Computed values

At the DFT-r2SCAN level, Sr₃Ca₄O₅(O₂)₂ in No. 139 shows a calculated VBM–CBM gap of 3.4 eV.
According to DFT-HSE06, YAsS in No. 62 has a calculated VBM–CBM gap of 0.0 eV.
At the r2SCAN+rVV10 level, Cs5YBi4Te10 in C2/m shows a calculated VBM–CBM gap of 1.6 eV.
At the r2SCAN+rVV10 level, P₁₅S₂ in No. 7 shows a calculated VBM–CBM gap of 0.7 eV.
According to DD-r2SCANH with spin-orbit coupling, Cs₅AsS₄F₂ in No. 38 has a calculated VBM–CBM gap of 4.8 eV.
At the DFT-HSE06 level, GeB2O4 in Ama2 shows a calculated VBM–CBM gap of 5.5 eV.
According to DFT-r2SCAN, Nb₄Al₄Si₂C₉ in No. 164 has a calculated VBM–CBM gap of 0.0 eV.
According to DFT-HSE06, WSeS in R3m has a calculated VBM–CBM gap of 1.7 eV. In experiments on WSeS (R3m), the optical gap is 1.77 eV (film, 1 layer, 295 K, micro-photoluminescence peak).
At the DFT-HSE06 level, CaAg₂SnO₄ in No. 15 shows a calculated VBM–CBM gap of 2.3 eV.
According to DFT-HSE06, Mg₆AsPN₂ in No. 155 has a calculated VBM–CBM gap of 2.3 eV.
According to HSE06 with spin-orbit coupling, CuAu₂TaTe₄ in No. 111 has a calculated VBM–CBM gap of 1.3 eV.
At the DFT-HSE06 level, CsCuTe in No. 198 shows a calculated VBM–CBM gap of 2.3 eV.
According to DD-r2SCANH with spin-orbit coupling, LiAgAu₂Ti₂O₆ in No. 63 has a calculated VBM–CBM gap of 1.9 eV.
According to r2SCANh, Ag8Cu8Al16GeS31 in Cm has a calculated VBM–CBM gap of 2.1 eV.
At the DFT-HSE06 level, chalcopyrite lithium gallium telluride shows a calculated VBM–CBM gap of 2.5 eV. In the lab, LiGaTe2 (I-42d) shows a band gap of 2.41 eV (chalcopyrite, single crystal, 298 K).
At the r2SCANh level, AlVO₄ (aluminum orthovanadate) in No. 152 shows a calculated VBM–CBM gap of 5.0 eV.
According to DFT-r2SCAN, Mg₂TiRu₂ in No. 139 has a calculated VBM–CBM gap of 0.0 eV.
At the HSE06+D3 level, CsZnAlTe3 in P2221 shows a calculated VBM–CBM gap of 2.2 eV.
According to DFT-HSE06, cubic BaSnO3 in Pm-3m has a calculated VBM–CBM gap of 2.5 eV. Experiment gives BaSnO3 (Pm-3m) a band gap of 3.0 eV (perovskite, approximate).
At the DFT-HSE06 level, Ac₂MgSiN₄ in No. 11 shows a calculated VBM–CBM gap of 1.8 eV.
According to DFT-r2SCAN, CoAlGeO₅ in No. 2 has a calculated VBM–CBM gap of 1.6 eV.
At the DFT-HSE06 level, Cs₂HfI₄Br₂ in No. 44 shows a calculated VBM–CBM gap of 3.1 eV.
At the DFT-HSE06 level, Sc₆Ta₂C₇ in No. 225 shows a calculated VBM–CBM gap of 0.0 eV.
At the DFT-r2SCAN level, SrAgScTeO₆ in No. 7 shows a calculated VBM–CBM gap of 2.8 eV.